W3MoS4O4 (space group Pm) by BEEF-vdW -> mean atomic volume 16.0 Å³/atom
rhombohedral ordered Cd0.4Mg0.6S0.2Te0.8 (space group R3m) by optPBE-vdW -> reciprocal of the direction-averaged inverse hole effective mass 0.360 m_0
Heusler TiRu2Al (space group Fm-3m) by OFR2 -> DOS within ~0.2 eV of EF 0.909 states/eV per atom, mean Fermi velocity ⟨vF⟩ 3.380 10⁵ m/s
orthorhombic CrMo2Si (space group Ama2) by GGA-PBEsol -> B0 264 GPa
trigonal Sr3Ti2SnO9 (space group P-3m1), -3.6% uniaxial strain along [11-20], other dimensions held by r2SCAN meta-GGA -> static relative permittivity 62.5
trigonal ZnHg5S2Te4 (space group P3m1) by GGA-PBEsol -> elastic stiffness constant C44 13.05 GPa, polycrystalline Poisson's ratio ν (Hill average) 0.354, polycrystalline longitudinal sound velocity 2.979 km/s, transverse elastic wave velocity in the polycrystal 1.415 km/s, Debye temperature ΘD from the average sound velocity 152.2 K
Ca2PtN2 (space group I4/mmm) by HSE06 hybrid DFT -> calculated E_gap 0.00 eV
monoclinic CaBiO2Cl (space group P21/m) by r2SCAN+D3(BJ) -> static relative permittivity 12.3
orthorhombic ZnYAl4 (space group Immm) by WC -> DOS within ~0.2 eV of EF 0.343 states/eV per atom
HfZrVN3 (space group P-6m2) by HISS -> calculated E_gap 0.00 eV
hexagonal Zr3RhIn3Ge2 (space group P-62m) by GGA-PBEsol (remark: without LO-TO splitting) -> highest phonon wavenumber at q = 0 (without LO–TO splitting) 248 cm⁻¹
trigonal ordered SnSSe0.5Te0.5 (space group P3m1), on the lattice of Zr2S2SeTe by r2SCAN+rVV10 -> calculated E_gap 0.00 eV
tetragonal ordered Ge0.25Si0.75 (space group I-42d), +3% uniaxial strain along [100] by GGA-PBEsol -> calculated E_gap 0.27 eV
tetragonal NaH2N (space group P-421m) by r2SCAN+D3(BJ) (remark: without LO-TO splitting) -> highest phonon wavenumber at q = 0 (without LO–TO splitting) 3391 cm⁻¹ [experimental value: NaH2N (Fddd): highest zone-centre phonon = 3261 cm⁻¹ (powder, 295 K, Raman spectroscopy)]
cubic FeZn (space group Pm-3m) by SevenNet-0 (machine-learned potential) (remark: doubtful: the cell is unstable against strain in DFT) -> elastic stiffness constant C11 83.50 GPa, elastic stiffness constant C12 100.4 GPa, elastic stiffness constant C44 75.75 GPa
tetragonal ordered CsBaAs0.5Sb0.5 (space group P4mm), at 0.5 GPa by GGA-PBEsol -> mean atomic volume 45.2 Å³/atom